Within HSE06, Bi2Ba3 [P-3m1] is found to have a calculated minimum direct band gap of 0.797 eV.
Zn2Pb2SeSTe2 [Pm] (on the lattice of Pb2Sn2SeSTe2) was studied in HSE06 (remark: doubtful: a control may not isolate what it is meant to, or may not be quite as described), where its calculated minimum direct band gap equals 1.066 eV.
Within HISS, Cd2PbRb2Te4 [C2/m] (on the lattice of Rb2PbCd2Se4) is found to have a calculated minimum direct band gap of 1.967 eV.
Within r²SCANh+SOC, Ca2CdIBr5 [Cm] is found to have a calculated minimum direct band gap of 3.839 eV.
Within HISS, Ca6S5Se [C2/m] (-3% uniaxial strain along [100]) is found to have a calculated minimum direct band gap of 4.328 eV.
Sr2CaO3 [P-3m1] was studied in GW (G0W0 from HSE06), where its calculated minimum direct band gap equals 5.954 eV.
ZnMg5O6 [P-3m1] was studied in HSE06, where its calculated minimum direct band gap equals 5.367 eV.
Within B3PW91, ScLiSe2 [R-3m] is found to have a calculated minimum direct band gap of 3.333 eV.
Within HSE06, Al3Ga2As5 [I-4m2] is found to have a calculated minimum direct band gap of 2.085 eV.
Experimentally, ZrBaN2 (P4/nmm) has a smallest direct gap of 1.99 eV (298 K, diffuse reflectance). ZrBaN2 [P4/nmm] was studied in LDA, where its calculated minimum direct band gap equals 0.975 eV.
PbB2SnO6 [R-3] was studied in r²SCAN0+SOC, where its calculated minimum direct band gap equals 6.372 eV.
Cu2Pt2AsPS4 [Cm] was studied in HSE06 (remark: doubtful), where its calculated minimum direct band gap equals 1.326 eV.
Experimentally, unstrained AgGaO2 (Pna21) has a band gap of 2.2 eV (powder). Within HSE06, α-silver gallate [R-3m] (-1.5% uniaxial strain along [1-100]) is found to have a calculated minimum direct band gap of 3.455 eV.
Within PBEsol+D3(BJ), AlAgCs2Cl6 [Fm-3m] is found to have a calculated minimum direct band gap of 2.112 eV.
Within evGW0@PBEsol, TaBa2RbO5 [Immm] is found to have a calculated minimum direct band gap of 4.913 eV.
MgAu2SiSe4 [I-42m] was studied in HSE06, where its calculated minimum direct band gap equals 0.811 eV.
Within r²SCAN50, Ruddlesden-Popper Zn2K3F7 (+2.4% biaxial strain in the (100) plane, other dimensions held) is found to have a calculated minimum direct band gap of 11.77 eV.
Sb4Al4P3As5 [Cm] was studied in PBE0, where its calculated minimum direct band gap equals 1.615 eV.
NbPO5 [P4/nmm] (on the lattice of NbAsO5) was studied in HSE06, where its calculated minimum direct band gap equals 4.899 eV.
MoSr3O6 [C2/m] was studied in GGA-PBEsol, where its calculated minimum direct band gap equals 2.442 eV.
Hg2Cd3MgS6 [P3m1] (+0.8% uniaxial strain along [11-20]) was studied in BEEF-vdW, where its calculated minimum direct band gap equals 0.470 eV.
AlGaB2P4 [Cm] was studied in TPSSh, where its calculated minimum direct band gap equals 1.624 eV.
ZnRhRuV [F-43m] was studied in HSE06 (remark: doubtful), where its calculated minimum direct band gap equals 0.338 eV.
Measurements on MgSiN2 (Pna21) find a smallest direct gap of 6.35 eV (film, optical transmittance). MgSiN2 (magnesium silicon nitride) [Cm] was studied in GGA-PBEsol, where its calculated minimum direct band gap equals 2.440 eV.
SnSi3 [P-3m1] (at 3 GPa) was studied in SCAN0, where its calculated minimum direct band gap equals 1.526 eV.
As measured, unstrained SiC (3C, F-43m) has a smallest direct gap of 6.0 eV (298 K). Within LDA, 4H-carborundum (-1.2% biaxial strain in the (0001) plane) is found to have a calculated minimum direct band gap of 3.268 eV.
Hg2PdRb2Cl8 [C2/m] was studied in HSE06, where its calculated minimum direct band gap equals 3.393 eV.
CaBr2 [R-3m] (on the lattice of CaCl2) was studied in M05, where its calculated minimum direct band gap equals 7.128 eV.
Within optB88-vdW, KPF6 [R-3] is found to have a calculated minimum direct band gap of 7.342 eV.
Within PBE0-1/3, Fr2TlScCl6 [Fm-3m] is found to have a calculated minimum direct band gap of 6.230 eV.
B4P3N [Imm2] (+2% biaxial strain in the (010) plane) was studied in GW (G0W0 from HSE06), where its calculated minimum direct band gap equals 1.496 eV.
SnGe5N8 [F-43m] (+1.6% biaxial strain in the (001) plane) was studied in HSE06, where its calculated minimum direct band gap equals 2.877 eV.